rock-salt ZrN, pressurized to 7.5 GPa / SevenNet-l3i5 (machine-learned potential) (remark: without LO-TO splitting) / highest Γ-point phonon frequency: 491 cm-1
cubic Ni₃Au (space group Pm3̄m) / PBEsol / crystallographic density D_x: 12.85 g/cc / mean distance to the closest neighbouring atom: 2.573 Å / a-axis lattice constant: 3.639 Å / average of the 12 shortest interatomic distances from the Ni site: 2.573 Å
CuAu-ordered In₀.₅Ga₀.₅Sb (space group P4̄m2) / r²SCAN / bulk modulus B: 44 GPa
rhombohedral BaTiO3 (space group R3m) / LDA / crystallographic density D_x: 6.223 g/cc / mean distance to the closest neighbouring atom: 2.065 Å / a-axis lattice constant: 5.601 Å / c-axis lattice parameter: 6.871 Å / d_min(Ti–any atom): 1.893 Å [observed: a = 5.655, c = 6.953 Å (diffraction); BaTiO3 (phase II): density 6.02 g/cm³ (calculated density, as from X-ray cell)]
monoclinic Gd₃Pt₅Pd₂As₄ (space group C2/m) / PBE+U / largest local spin magnetic moment μ_spin: 6.900 Bohr magnetons
hexagonal WS₂ (space group P6₃/mmc), +3% axial strain in the [11̄00] direction / LDA / lowest Γ-point phonon frequency excluding acoustic modes (imaginary reported as negative): 33.45 cm-1
TaSi3Ge4 (space group P-43m) / LDA (remark: without LO-TO splitting) / highest Γ-point phonon frequency: 363 cm-1
monoclinic ordered Ge₁.₅Si₁.₅N₄ (space group C2), biaxial ε_∥ = -1.2%, (010) plane / PBE+D3(BJ) (remark: doubtful) / orientationally averaged effective hole mass (harmonic average): 1.380 m_e